Simulation summary

compound; space group; case; method; remark; calculated band gap [eV]; measured
Nowotny–Juza LiZnN; -; (111) biaxial strain, ε∥ = +3%, ε⊥ = 0; PBE0@PBE; doubtful: a single step from semilocal orbitals may not be sound here; 2.1; unstrained LiZnN (F-43m): band gap = 1.98 eV (photoacoustic spectroscopy)
B2NP; P3m1; -; HSE06; -; 1.3; -
Li2O; Fm-3m; at 2.5 GPa; GW (G0W0@PBE); -; 7.5; Li2O (Fm-3m) at ambient pressure: band gap = 8.0 eV (single crystal)
monoclinic GaAl2AsSb2; Cm, monoclinic; -; HSE06@PBE; -; 1.4; -
γ-TiAl; P4/mmm; -1.5% biaxial strain in the (001) plane; revPBE; -; 0.0; unstrained TiAl (phase not stated): band gap = 0 eV (metallic, no gap)
rhombohedral NaNCO; R3m, rhombohedral; -1.5% (0001) biaxial strain; PBE0@PBE; -; 6.7; -
cubic KI; Fm-3m, cubic; -; HSE06@PBE; -; 4.9; band gap = 6.2 eV (B1 (NaCl-type))
trigonal CaCd2P2; P-3m1, trigonal; at the lattice parameters of CaZn2P2; LDA; -; 0.8; -